At the SevenNet-l3i5 (machine-learned potential) level, Ru2CuAl in I-4m2 shows a mean atomic volume of 13.6 Å³ per atom. At the PBE level, cubic Li3Au in Fm-3m, No. 225 shows a mean atomic volume of 15.6 Å³ per atom. Experimentally, it has a volume of 15.64 Å³/atom (diffraction).